First-principles data

| compound | symmetry | system | method | remark | highest-frequency Γ mode without LO–TO splitting [cm-1] | experimental value |
|---|---|---|---|---|---|---|
| ZnV2O6 | C2 | +1.5% biaxial strain in the (100) plane | PBEsol | without LO-TO splitting | 992 | unstrained ZnV2O6 (C2/m): highest zone-centre phonon 914 cm⁻¹ (powder, Raman) |
| Ba1 Ni2 P2 | I4/mmm | +3.6% biaxial strain in the (001) plane | PBEsol | without LO-TO splitting | 329 | - |